DFT results

Ga2MnSe4 (No. 121) | PBEsol | computed band gap 0.52 eV; vs experiment: Ga2MnSe4 (I-4): optical gap = 2.5 eV (at 298 K, from a Tauc plot of absorption, on a single crystal)
layered α-AlLiO2, biaxially strained by +1% in the (11-20) plane, cell otherwise fixed | HSE06@PBE | computed smallest direct gap 8.572 eV
Ti3HfSi2Ge2 (No. 6) | r2SCAN | density of states within about 0.2 eV of the Fermi level 0.260 states/eV per atom
VTaN2 (No. 187), under biaxial strain of +1.2% in the (10-10) plane | SCAN (remark: doubtful) | density of states within about 0.2 eV of the Fermi level 0.062 states/eV per atom
AlGaPt10P2 (No. 47), +1.5% [100] uniaxial strain | PBEsol | lattice constant a 3.956 Å | lattice constant b 6.805 Å | lattice constant c 7.731 Å | density 16.83 g/cm³ | mean distance to the nearest neighbour 2.516 Å | shortest distance from P to its first shell of neighbours 2.404 Å
Bi3Al2In (No. 156) | PBEsol | elastic constant C44 17.03 GPa | Poisson's ratio (Hill average) 0.300 | longitudinal speed of sound in a polycrystal 3.165 km/s | transverse speed of sound in a polycrystal 1.690 km/s | elastic Debye temperature 173.7 K
Mg2ZrTiO6 (P4/mmm), at 5 GPa, started as Cmmm | SCAN | computed smallest direct gap 1.801 eV
cubic TaPb2ScO6 | vdW-DF-C09 | computed band gap 2.54 eV
NbTaN2 (No. 156) | MACE-MPA-0 (machine-learned potential) | elastic constant C44 42.04 GPa | Poisson's ratio (Hill average) 0.411 | longitudinal speed of sound in a polycrystal 5.377 km/s | transverse speed of sound in a polycrystal 2.087 km/s | elastic Debye temperature 301.5 K
Ga4InSb3As2 (No. 160) | PET-OMAD-S (machine-learned potential) | shear modulus (Hill average) 25.60 GPa | Young's modulus (Hill average) 65.73 GPa | elastic constant C11 85.85 GPa | elastic constant C12 32.70 GPa | elastic constant C13 28.93 GPa | elastic constant C33 104.2 GPa
ZnMgTe2 (No. 156), under biaxial strain of +1.5% in the (11-20) plane | PBEsol | lowest optical phonon at the zone centre (negative if imaginary) 37.55 cm⁻¹
In5Al2NAs6 (Imm2) | PET-OMAD-S+D3(BJ) (machine-learned potential) | elastic Debye temperature 268.6 K